DFT results

[r2SCAN+rVV10] Nb2Te2S (P21/m): energy of formation = -0.8 eV per atom
[DFT (r2SCAN)] MgIr3 (Imm2): net moment = 0.0 μB per atom
[G0W0 from r2SCAN] Zn₂TaN₃ (Cmc2₁): calculated band gap by G0W0 = 3.64 eV [measured: Zn2TaN3 (alloy, P63mc): band gap = 2.4 eV (film, UV-Vis absorption)]
[hybrid DFT (HSE06)] Fe7PtSe16 (R-3): calculated band gap = 0.0 eV